Computed values

Q: What does r2SCAN+D4 give for Al2In3N2P3 (R3m, No. 160) (+2.4% strain along [1-100], no Poisson relaxation)?
A: The energy relative to the unstrained cell is 5.307 meV/atom and the uniaxial stress, positive in tension is 3.739 GPa.

Q: What does PBEsol give for InPS3Se (P1, No. 1) (uniaxial strain ε = -1.5% along [001])?
A: The volume is 24.6 Å³/atom.

Q: What does MACE-MPA-0 (machine-learned potential) give for Al3CuPt4 (P4/mmm, No. 123)?
A: The volume is 14.5 Å³/atom.

Task: estimate the PET-OMAD-S (machine-learned potential) result for CdCa3F8 (Pm-3m, No. 221).
Answer: volume 13.2 Å³/atom

Task: estimate the LAK result for Sb4GaNAs4 (I-4) (on the lattice of In4GaNAs4).
Answer: density of states within about 0.2 eV of the Fermi level 0.354 states/eV per atom

Task: estimate the r²SCAN result for Nb5Ru (P4/mmm) (remark: without LO-TO splitting).
Answer: highest zone-center phonon frequency 249 cm-1

Task: estimate the r²SCAN result for Ti2CaSrN4 (P4mm, No. 99).
Answer: volume 14.0 Å³/atom

Task: estimate the r²SCAN result for Ni3W (P63/mmc, No. 194).
Answer: resistivity from phonons at 300 K (in the basal plane) 31.68 μΩ cm, resistivity from phonons at 300 K (along c) 83.22 μΩ cm, electron-phonon coupling constant λ 0.430 and electrons' mean free path at 300 K 4.512 nm

Q: What does PBEsol give for BaB2PbO6 (R-3, No. 148)?
A: The hole mass (harmonic mean over directions) is 2.708 m_e, the shear modulus (Hill average) is 33.39 GPa, the Young's modulus (Hill average) is 89.49 GPa, the elastic constant C11 is 172.7 GPa and the elastic constant C12 is 73.63 GPa.

Q: What does HSE06 give for PdNi2Sn (P4/mmm)?
A: The bulk modulus is 173 GPa.

Q: What does PET-MAD-S 1.6 (machine-learned potential) give for Ba2Al3InSe4Te4 (Pm)?
A: The bulk modulus is 25 GPa.

Task: estimate the LDA (VWN) result for Zr2Pd4HgAu (Cmmm).
Answer: density of states within about 0.4 eV of the Fermi level 0.483 states/eV per atom

Task: estimate the r²SCAN result for SrMg6Y (P4/mmm).
Answer: resistivity from phonons at 300 K (in the basal plane) 22.00 μΩ cm, resistivity from phonons at 300 K (along c) 17.18 μΩ cm, electron-phonon coupling constant λ 0.380 and electrons' mean free path at 300 K 6.898 nm

Q: What does rMS-RPBEl give for B19 PdTi (Pmma, No. 51)?
A: The density of states within about 0.2 eV of the Fermi level is 1.049 states/eV per atom and the mean Fermi velocity is 3.189 10⁵ m/s.

Task: estimate the HSE06 result for Cu4Si (Im-3m, No. 229).
Answer: density of states within about 0.2 eV of the Fermi level 0.143 states/eV per atom

Task: estimate the r²SCAN result for AsNO (I212121).
Answer: volume 14.9 Å³/atom

Q: What does BLYP give for Ta2LiKO6 (Fm-3m, No. 225) (remark: doubtful)?
A: The hole mass (harmonic mean over directions) is 1.663 m_e.

Task: estimate the HSE06 result for Na2SiSeO6 (R3) (+2.25% biaxial strain in the (11-20) plane).
Answer: calculated band gap 4.87 eV

Q: What does optB88-vdW give for PtRhFeV (Pmmm, No. 47) (uniaxial strain ε = -0.5% along [001]) (remark: doubtful)?
A: The density of states within about 0.2 eV of the Fermi level is 0.565 states/eV per atom, the mean Fermi velocity is 3.612 10⁵ m/s, the spin polarisation near the Fermi level is -66.84 % and the largest spin moment on one atom is 2.674 μB.

Task: estimate the MACE-MPA-0 (machine-learned potential) result for CuCo (Amm2, No. 38).
Answer: volume 11.4 Å³/atom

Task: estimate the PBEsol result for TiZrBa2N4 (P4mm, No. 99) (remark: without LO-TO splitting).
Answer: highest zone-center phonon frequency 768 cm-1

Q: What does r²SCAN give for Ba2Ag2AsBi (P-6m2, No. 187)?
A: The lowest optical phonon at the zone centre (negative if imaginary) is 42.05 cm⁻¹.

Q: What does HISS+SOC give for BiAuBa2 (Fm-3m, No. 225)?
A: The volume is 36.4 Å³/atom.

Q: What does MACE-MPA-0 (machine-learned potential) give for Ti3NiPd2Ge3 (Amm2) (+1.5% uniaxial strain along [100]) (remark: without LO-TO splitting)?
A: The highest zone-center phonon frequency is 254 cm-1.

Task: estimate the r2SCAN+rVV10 result for IrLaAsO (P4/nmm, No. 129).
Answer: density of states within about 0.2 eV of the Fermi level 0.283 states/eV per atom

Q: What does WC give for TaRb3O8 (I-42m, No. 121)?
A: The volume is 16.3 Å³/atom.
Experimentally, TaRb3O8 (I-42m) has a volume of 16.76 Å³/atom (diffraction).

Q: What does MS1 give for HgZnCuBTe4 (I-4, No. 82)?
A: The hole mass (harmonic mean over directions) is 0.149 m_e.

Q: What does PBEsol give for Nb2V3Al (R-3m) (+2.4% biaxial strain in the (11-20) plane)?
A: The lowest optical phonon at the zone centre (negative if imaginary) is 126.1 cm⁻¹.

Q: What does r²SCAN give for Co2Ca2BSi (Immm, No. 71)?
A: The calculated band gap is 0.00 eV.

Task: estimate the HSE06+BSE result for calcium metatantalate (Imm2, No. 44).
Answer: refractive index at 589 nm with excitons 2.367

Task: estimate the PET-MAD-S 1.6 (machine-learned potential) result for MoTi3Si2 (P4/mmm, No. 123).
Answer: lowest optical phonon at the zone centre (negative if imaginary) 123.3 cm⁻¹

Task: estimate the r²SCAN result for Cd2RbBO3BrCl (R3, No. 146).
Answer: hole mass (harmonic mean over directions) 2.195 m_e, highest zone-centre vibration of the computed cell 1241 cm⁻¹ and energy of mixing from RbCd2BO3Br2 and RbCd2BO3Cl2 in the R32 structure -0.443 meV/atom